Simulation summary

Measurements on LiAlO2 (P41212) find a volume of 10.52 Å³/atom (diffraction).
Task: estimate the DFT (PBEsol) result for delta-lithium metaaluminate.
Answer: mean atomic volume 7.8 Å3/atom

In experiments on unstrained AlAs (F-43m), the volume is 22.67 Å³/atom (diffraction).
Q: What does DFT (PBEsol) give for zinc-blende AlAs (space group F-43m) (-0.75% biaxial strain in the (110) plane)?
A: The mean atomic volume is 22.7 Å3/atom.

In experiments on unstrained Ti (P63/mmc), the volume is 17.66 Å³/atom (diffraction).
Q: What does r2SCAN meta-GGA give for alpha-Ti (space group P63/mmc) (-1.5% biaxial strain in the (0001) plane)?
A: The mean atomic volume is 17.0 Å3/atom.

Task: estimate the WC result for Zn2Pb (space group Fm-3m).
Answer: mean atomic volume 23.3 Å3/atom

Q: What does DFT (PBEsol) give for NiAs-type scandium monotelluride (space group P63/mmc, hexagonal) (ε_[0001] = -2.4%, uniaxial)?
A: The mean atomic volume is 24.5 Å3/atom.

As measured, Al (Fm-3m) at ambient pressure has a volume of 16.41 Å³/atom (diffraction).
Task: estimate the r2SCAN meta-GGA result for face-centered cubic aluminium (pressure: 9 GPa).
Answer: mean atomic volume 14.7 Å3/atom

Task: estimate the CHGNet 0.3.0 (machine-learned potential) result for ScAu2 (space group I4/mmm, tetragonal).
Answer: mean atomic volume 19.1 Å3/atom

In experiments on PbSb2O6 (P-31m), the volume is 14.54 Å³/atom (diffraction).
Q: What does PET-MAD-S 1.6 (machine-learned potential) give for PbSb2O6 (space group P-31m)?
A: The mean atomic volume is 14.8 Å3/atom.

Q: What does DFT (PBEsol) give for AlB3As4 (space group P-43m, cubic)?
A: The mean atomic volume is 15.9 Å3/atom.

Q: What does PET-MAD-S 1.6 (machine-learned potential) give for AuCuIn2 (space group P-3m1, trigonal)?
A: The mean atomic volume is 20.5 Å3/atom.

Experimentally, CaSi (Cmcm) has a volume of 24.22 Å³/atom (diffraction).
Q: What does DFT (PBE) give for CrB-type calcium monosilicide?
A: The mean atomic volume is 23.9 Å3/atom.

Q: What does r2SCAN meta-GGA give for ordered PtGe0.5Si0.5 (space group P4mm, tetragonal)?
A: The mean atomic volume is 15.3 Å3/atom.